{"formula": "Be3PAs", "sg": "Pmm2", "xc": "HSEsol", "calculated band gap Eg [eV]": 0.78}
{"formula": "pyrite-type rhodium ditelluride", "xc": "r²SCAN", "calculated band gap Eg [eV]": 0.00, "expt.": "band gap = 0 eV (a metal, no gap)"}
{"formula": "Ga2S2Se", "sg": "Imm2", "xc": "HSE06@PBE", "calculated band gap Eg [eV]": 1.38}
{"formula": "SrCaF4", "sg": "P4/mmm", "xc": "PBE", "calculated band gap Eg [eV]": 6.80}
{"formula": "(11-20) ordered Cd0.4Hg0.2Zn0.4S surface", "sg": "R3m", "case": "6.1 Å film", "xc": "PBE", "calculated band gap Eg [eV]": 1.64}
{"formula": "gadolinium oxyselenide (Gd2O2Se)", "sg": "P-3m1", "xc": "PBEsol", "calculated band gap Eg [eV]": 1.28, "expt.": "optical gap = 3.6 eV (roughly, at an unstated temperature, on a powder)"}
{"formula": "(110) cubic indium mononitride surface", "case": "10.6 Å film", "xc": "BLYP", "calculated band gap Eg [eV]": 0.40, "expt.": "bulk InN (zincblende, F-43m): band gap = 0.61 eV (direct)"}
{"formula": "(100) ordered In0.4Al0.6P surface", "sg": "Imm2", "case": "4.0 Å film", "xc": "PBE", "calculated band gap Eg [eV]": 2.08}